Calculated properties

Crystal	Symmetry	System	Method	Result	measured
Be3C2Ge	P63/mmc	-	PBEsol	formation energy 0.50 eV/atom	-
wurtzite GaP	P63mc	-	GFN1-xTB (tight binding)	volume 22.5 Å³/atom	GaP (F-43m): volume = 20.24 Å³/atom (diffraction)
FePt2Ni5	P4/mmm	-1.5% biaxial strain in the (001) plane	EAM (force field)	volume 11.4 Å³/atom	-
Hf3SSe5	R3	-1% biaxial strain in the (0001) plane	SCAN	electron effective mass 0.46 m_e	-